Simulation summary

With PBE+D3(BJ), we obtain for the (11-20) surface of GaCuSTe [R3m, #160] (4.0 Å slab) an ionization potential of 5.3 eV. With PBEsol, we obtain for the (110) surface of InYN2 [P4/mmm, #123] (4.8 Å slab) a mean distance to the nearest neighbour of 2.268 Å, a distance between the film's outermost nuclei of 2.443 Å and a shortest distance between two atoms of 2.249 Å. With PBE, we obtain for the (110) surface of B2 AgLi (13.2 Å slab) (remark: doubtful: it includes the strain energy of another functional's geometry) a surface energy of 0.6 J/m2. Calculations on the (010) surface of Nb2CN [C2/m, #12] (7.9 Å slab) with r2SCAN yield a density of states within about 0.2 eV of the Fermi level of 0.432 states/eV per atom. Calculations on Ti substituting for Al (site 1 of 2) in Al2GaInSe6 [P1, #1] (16.7% Ti substitution) with mBJ yield a net spin moment of the cell of 1 μB and a largest spin moment on one atom of 0.814 μB. With LDA, we obtain for the (110) surface of face-centered cubic Pd (6.8 Å slab) (remark: doubtful: it includes the strain energy of another functional's geometry) a surface energy of 2.2 J/m2. As measured, Pd (fcc, Fm-3m) has a mean surface energy of 2.1 J/m². Calculations on WNbTaHf2C5 [Cm, #8] with PBEsol yield a volume of 11 Å³/atom. With r2SCAN, we obtain for TiO2 [P3121, #152] a volume of 20 Å³/atom. When TiO2 (P42/mnm) is measured, the volume is 10.38 Å³/atom (diffraction). Calculations on the (11-20) surface of GaAlP2 [P3m1, #156] (7.8 Å slab) with LDA yield an ionization potential of 5.9 eV. With MACE-MPA-0 (machine-learned potential), we obtain for ZrTi3O8 [I-42m] a formation energy of -3.2 eV/atom. Calculations on Ga2AlF9 [P-3m1, #164] with r2SCAN (remark: doubtful: it includes the strain energy of another functional's geometry) yield an energy of mixing from AlF3 and GaF3 in the Pm-3m structure of 4.415 meV/atom. With LDA, we obtain for a neutral Se self-interstitial in ZrSeTe [P3m1, #156] (27-atom cell, μ_i = μ_i(pure element)) (remark: doubtful: it includes the strain energy of another functional's geometry) a formation energy of 1.8 eV. With WC, we obtain for a (100)-oriented film of ZnMg5O6 (approx. thickness 13 Å, Cu instead of the outermost Mg) a density of states within about 0.2 eV of the Fermi level of 0.395 states/eV per atom. With PBEsol, we obtain for InAgK2Br6 [Fm-3m, #225] a formation energy of -1.2 eV/atom. Calculations on Sn2Ag [Fm-3m, #225] with r²SCAN+D3(BJ)+SOC yield a density of states within about 0.4 eV of the Fermi level of 0.470 states/eV per atom. Calculations on L12 Ag3Mg with PET-OMAD-S (machine-learned potential) yield a formation energy of -0.2 eV/atom.